Crystal, Symmetry, Case, lab value, Functional, Remark, Result
HfNb₂N₃, P-3m1, -, -, LDA (VWN), -, calculated band gap 0.00 eV
fluorite-type PtSn₂, -, -, volume = 22.25 Å³/atom (diffraction), PET-OMat-S (machine-learned potential), -, volume 23.4 Å³/atom
AlB2P3, P3m1, -1% uniaxial strain along [0001], -, HSE06@PBE, -, calculated smallest direct gap 2.356 eV
NaCl-type silver chloride, -, sheared by +1.5% between the [001] and [110] axes, unstrained AgCl (Fm-3m): band gap = 3.2 eV (indirect), HSE06@PBE, -, calculated band gap 2.33 eV
MgZn₂O₃, C2/m, -, "MgZn2O3 (alloy, P63mc): band gap = 3.99 eV (film, optical transmission)", PBE0@PBE, -, calculated smallest direct gap 4.339 eV
BiSbSe₃, R3m, biaxially strained by +1% in the (0001) plane, -, LDA, -, lowest optical phonon at the zone centre (negative if imaginary) 52.59 cm⁻¹
CoRuPt₂Ni₄, Pmmm, -, -, SevenNet-l3i5 (machine-learned potential), without LO-TO splitting, highest zone-center phonon 256 cm-1
CuScZr2, Pmm2, at 6 GPa, -, PBEsol, -, lattice constant a 3.259 Å; lattice constant b 4.903 Å; lattice constant c 4.532 Å; density 6.673 g/cm³; mean distance to the nearest neighbour 2.790 Å; mean distance from the Cu site to its 12 nearest neighbours 3.010 Å
AuSbSSe, Amm2, -, -, PBEsol, -, calculated band gap 0.00 eV
ordered GeSe₀.₇₅S₀.₂₅, Pc, -, -, PET-MAD-S 1.6 (machine-learned potential), doubtful: it includes the strain energy of another functional's geometry, formation energy -0.19 eV/atom
titanium dioxide, P4₂/nmc, -, "TiO2 (anatase, I41/amd): smallest direct gap = 3.98 eV (experiment quoted from earlier work)", LDA (VWN), -, calculated smallest direct gap 2.404 eV
beta-tin nitride, -, -, -, PBEsol+D3(BJ), doubtful: it includes the strain energy of another functional's geometry, energy relative to the Fd-3m structure 200.1 meV/atom